rhombohedral MnKSbO4 (R-3) by PBE+U => max. atomic spin moment m_s 4.590 μ_B
Cu2CoSnS4 (C2) by PBEsol => max. atomic spin moment m_s 1.861 μ_B
rhombohedral HfFe2BaO6 (R3) by r2SCAN => max. atomic spin moment m_s 3.941 μ_B
Ta4Co7P6 (Im-3m) by PBE => max. atomic spin moment m_s 0.640 μ_B
rhombohedral FeScLa2O6 (R-3), at 20 GPa by PBE+U => max. atomic spin moment m_s 3.830 μ_B
orthorhombic MnGeO4 (Cmmm) by PBEsol+U => max. atomic spin moment m_s 2.920 μ_B
trigonal Al2EuSi2 (P-3m1), +1.5% uniaxial strain along [0001], other dimensions held by WC => max. atomic spin moment m_s 6.683 μ_B
rhombohedral VRbAs2O8 (R-3) by r2SCAN => max. atomic spin moment m_s 0.000 μ_B
monoclinic NiMn3P4O16 (Pm) by r2SCAN => max. atomic spin moment m_s 3.740 μ_B
tetragonal Ru2LaNaO6 (I-42m), -0.8% biaxial strain in the (001) plane by PBE => max. atomic spin moment m_s 1.055 μ_B, energy relative to the unstrained structure 1.445 meV/atom, mean in-plane normal stress in the tension-positive convention -2.328 GPa
rhombohedral MnO (R-3m), -1.5% biaxial strain in the (0001) plane by PBE => max. atomic spin moment m_s 4.213 μ_B [measured: unstrained MnO (NaCl type, rhombohedrally distorted, R-3m): ordered moment = 4.7 μB (for Mn)]
rhombohedral AlFeBi2O6 (R3), -1% biaxial strain in the (0001) plane by PBEsol (remark: not the ground state) => max. atomic spin moment m_s 3.923 μ_B, energy relative to the unstrained structure 2.618 meV/atom, mean in-plane normal stress in the tension-positive convention -3.420 GPa
monoclinic Cr2Cs3O2F7 (C2/c) by r2SCAN => max. atomic spin moment m_s 2.090 μ_B
orthorhombic AuGdBaSe3 (Cmcm) by PBE+U => max. atomic spin moment m_s 6.870 μ_B
bunsenite (NiO) by PBE+U (remark: not the ground state; doubtful) => max. atomic spin moment m_s 1.810 μ_B [measured: ordered moment = 1.8 μB (for Ni, antiferromagnetic)]
tetragonal V3TiLi4O10 (P-4m2) by r2SCAN => max. atomic spin moment m_s 1.030 μ_B
orthorhombic VHf3O8 (Pmm2) by LDA => max. atomic spin moment m_s 0.978 μ_B
orthorhombic Pd3Co3FeMn (Pmmm) by LDA => max. atomic spin moment m_s 2.868 μ_B
monoclinic Ti2MnAgF11 (C2/m) by r2SCAN => max. atomic spin moment m_s 4.620 μ_B
monoclinic Mo3VCs2O12 (C2) by r2SCAN => max. atomic spin moment m_s 0.930 μ_B
Sr2TiMnO6 (P4/mmm) by TPSS => max. atomic spin moment m_s 2.595 μ_B
NaNiPO4 (Pnma) by PBE+U => max. atomic spin moment m_s 1.790 μ_B
Zr6Mn6CuZn16 (Fm-3m) by PBE => max. atomic spin moment m_s 3.100 μ_B
orthorhombic Bi4EuRb2Cs (Cmcm) by PBE+U => max. atomic spin moment m_s 6.770 μ_B
LaCeBr6 (P-6), -1% uniaxial strain along [11-20] by PBE => max. atomic spin moment m_s 0.957 μ_B, energy relative to the unstrained structure 0.281 meV/atom, σ_uniaxial (tensile > 0) -0.211 GPa
MnZn2Te3 (Cm), +1.6% uniaxial strain along [100] by PBE => max. atomic spin moment m_s 4.161 μ_B, energy relative to the unstrained structure 1.130 meV/atom, σ_uniaxial (tensile > 0) 0.753 GPa
ScAg2FeF7 (Imma) by r2SCAN => max. atomic spin moment m_s 3.730 μ_B
hexagonal Zn6Gd2Si3 (P-62m) by PBE+U => max. atomic spin moment m_s 6.930 μ_B
hexagonal MnTe (P63/mmc) by RPBE => max. atomic spin moment m_s 3.835 μ_B [measured: ordered moment = 4.62 μB (for Mn, at 2 K, by neutron diffraction, on a single crystal)]
trigonal Mn2K2Ge2O7 (P-31m) by PBE+U => max. atomic spin moment m_s 4.620 μ_B
Gd2GaAl5 (Cmcm) by PBE+U => max. atomic spin moment m_s 6.950 μ_B
calcite-type VBO3 (R-3c), -0.5% biaxial strain in the (0001) plane by SCAN => max. atomic spin moment m_s 1.898 μ_B